DFT results

HSE12+SOC run on tetragonal Hf2Sn in I4/mcm finished: calculated band gap = 0.00 eV
MACE-MPA-0 (machine-learned potential) run on monoclinic AuGa2AlSb4 in C2/m (remark: without LO-TO splitting) finished: highest zone-center phonon frequency = 208 cm-1
SCAN run on orthorhombic Zn2Cd2SSe2Te in Amm2 finished: calculated band gap = 0.73 eV
PET-OMat-S (machine-learned potential) run on tetragonal KLiZnTe2 in I-4m2 finished: formation energy = -0.87 eV/atom
PET-MAD-S 1.6 (machine-learned potential) run on Y4HfZrN6 in C2/m, -3.6% biaxial strain in the (001) plane, other dimensions held finished: lowest optical phonon at the zone centre (negative if imaginary) = 133.0 cm⁻¹
WC run on trigonal Sc3HfSn2N2 in P3m1 finished: density of states within about 0.2 eV of the Fermi level = 0.369 states/eV per atom
HSE06 run on tetragonal CuAl in P42/mmc finished: volume = 13.7 Å³/atom; vs expt.: CuAl (C2/m): volume 14.03 Å³/atom (diffraction)
HSE06 run on orthorhombic Au3In in Pmmn, at p = 9 GPa finished: density of states within about 0.2 eV of the Fermi level = 0.231 states/eV per atom
rVV10 run on rhombohedral Sc2Te2S in R-3m finished: lowest optical phonon at the zone centre (negative if imaginary) = 53.97 cm⁻¹
WC run on cubic MnFe2Sn in Fm-3m (remark: not the ground state) finished: density of states within about 0.2 eV of the Fermi level = 1.157 states/eV per atom, mean Fermi velocity = 1.345 10⁵ m/s, spin polarisation near the Fermi level = 87.49 %, largest spin moment on one atom = 2.629 μB
r2SCAN run on orthorhombic cobalt monogermanide in Pnma, (010) plane strained biaxially by -3%, remaining dimensions unchanged finished: lowest optical phonon at the zone centre (negative if imaginary) = 120.2 cm⁻¹
PET-OMat-S (machine-learned potential) run on trigonal Pt9Al2In in P-3m1 (remark: without LO-TO splitting) finished: highest zone-center phonon frequency = 226 cm-1
r²SCAN+rVV10 run on orthorhombic Y2Pt2Ag in Immm, lattice parameters set to Y2Pt2Cu values (remark: doubtful: the average over energy may be far from the value at the Fermi level itself, and can even change the other way) finished: density of states within about 0.2 eV of the Fermi level = 0.529 states/eV per atom
PET-OMat-S (machine-learned potential) run on HfSn3S7Se in R3m (remark: without LO-TO splitting) finished: highest zone-center phonon frequency = 315 cm-1
PBEsol run on cubic Li2PtSb in F-43m finished: calculated band gap = 0.00 eV
PET-OMAD-S (machine-learned potential) run on orthorhombic ZrPd in Cmcm (remark: without LO-TO splitting) finished: highest zone-center phonon frequency = 185 cm-1